Calculated properties

tetragonal Cs2TlICl4 (space group No. 123)
functional: r2SCAN meta-GGA
enthalpy of formation: -1.46 eV/atom

triclinic AuAsF8 (space group No. 2)
functional: r²SCAN+D4
enthalpy of formation: -1.79 eV/atom

orthorhombic KAuTe (space group No. 63)
functional: DFT (PBE)
enthalpy of formation: -0.67 eV/atom

L21 Ni2MnGa
functional: r2SCAN meta-GGA
enthalpy of formation: -0.38 eV/atom
observed: formation enthalpy -119 kJ/mol (give or take 0.04, by high-temperature direct reaction calorimetry)